First-principles data

[HSE] Ge2CO6 (C222, #21): calculated bandgap = 5.5 eV
[GGA-PBEsol] InBSb2 (P3m1, #156), +0.8% biaxial strain in the (11-20) plane: calculated bandgap = 0.0 eV
[GGA-PBE] PtMg2 (Fm-3m): mean density of states in a window of roughly ±0.2 eV centred on EF = 0.296 states/eV per atom, Fermi velocity averaged over the Fermi surface = 9.598 10⁵ m/s, Voigt–Reuss–Hill shear modulus = 25.76 GPa, VRH Young's modulus = 68.81 GPa, single-crystal elastic constant C11 = 110.3 GPa, single-crystal elastic constant C12 = 49.38 GPa
[GGA-PBE] CoAg2Al (P3m1, #156), at 5 GPa (remark: doubtful): spin polarisation near the Fermi level = -33.00 %, largest on-site spin moment = 1.034 Bohr magnetons
[GGA-PBE] MgZnF4 (P-421m), +1% biaxial strain in the (001) plane: cell length a = 4.794 Å, c-axis lattice parameter = 6.221 Å, crystal density = 3.849 g/cm3, average nearest-neighbor distance = 2.030 Å, shortest Mg–neighbor distance in the first coordination shell = 2.022 Å, longest Mg–X distance (X = first-shell neighbor) = 2.046 Å
[PBE+U] CsNiInF6 (Imma, #74): average volume per atom = 18 Å3/atom
[SevenNet-l3i5 (machine-learned potential)] LuGaAl2O6 (R3, #146): bulk modulus B = 184 GPa
[GGA-PBEsol] SnSi2 (P3m1, #156) (remark: doubtful: it includes the strain energy of another functional's geometry): formation enthalpy = 0.2 eV per atom
[GGA-PBEsol] FeZn3Ni3Ge (P4mm), on the lattice of FeCo3Ni3Ge: average nearest-neighbor distance = 2.414 Å, mean bond length between the Zn site and its 12 nearest neighbours = 2.504 Å
[LDA] Fe3O4 (triiron tetraoxide) (Fd-3m, #227): net spin moment = 0.9 μB/atom; vs experimental value: saturation moment per atom 0.6 μB (spinel, from saturation magnetisation)
[GGA-PBEsol] NaNiO2 (sodium nickel dioxide) (P2_1/c, #14), +3% biaxial strain in the (001) plane, other dimensions held (remark: doubtful): mean density of states in a window of roughly ±0.2 eV centred on EF = 0.152 states/eV per atom, spin polarisation near the Fermi level = 89.05 %
[GGA-PBE] HfNbV2O8 (C2/m, #12), no spin (remark: doubtful): mean density of states in a window of roughly ±0.4 eV centred on EF = 0.842 states/eV per atom
[HSE] BAl3N4 (P3m1, #156): calculated lowest direct band-gap energy E_dir = 5.519 eV
[GGA-PBE] chalcopyrite NaPN2, -0.8% biaxial strain in the (001) plane: average volume per atom = 11 Å3/atom; vs experimental value: unstrained NaPN2 (I-42d): volume 10.78 Å³/atom (diffraction)
[GGA-PBE] ordered SnS0.5Te0.5 (Pm, #6), on the lattice of Ge2STe: average nearest-neighbor distance = 2.759 Å, mean first-shell distance ⟨R⟩ for the Sn site = 2.717 Å
[GGA-PBE] ordered Mg0.25Zn0.75O (P3m1, #156): orientationally averaged effective hole mass (harmonic average) = 0.795 m₀
[GGA-PBE] K2CdSiSe4 (I-4, #82), +1.5% uniaxial strain along [110] (remark: without LO-TO splitting): maximum zone-center phonon frequency (no LO-TO splitting) = 394 1/cm
[LDA] AgBGe (P6_3/mmc, #194): lowest zone-center optical phonon frequency (negative if imaginary) = -73.47 1/cm
[HSE06@PBE] Al4MgZnO8 (F-43m, #216): calculated bandgap = 6.1 eV
[GGA-PBE] VMoB4 (Pmmm, #47): calculated bandgap = 0.0 eV
[AM05] cubic strontium titanium trioxide, -1.5% uniaxial strain along [001]: average volume per atom = 12 Å3/atom; vs experimental value: unstrained SrTiO3 (Pm-3m): volume 11.91 Å³/atom (diffraction)
[LDA] ordered Hf0.5Zr0.5Cl4 (P2, #3), +3% biaxial strain in the (001) plane (remark: doubtful): electron band mass = 5.68 m₀
[r2SCAN+rVV10] ordered Mg0.2Hg0.8S (I-4, #82), +1.5% uniaxial strain along [110]: calculated bandgap = 0.5 eV
[TPSS] In2MgPb (P63/mmc) (remark: doubtful: the k-mesh, or the interpolation on it, may be too coarse): mean density of states in a window of roughly ±0.2 eV centred on EF = 0.403 states/eV per atom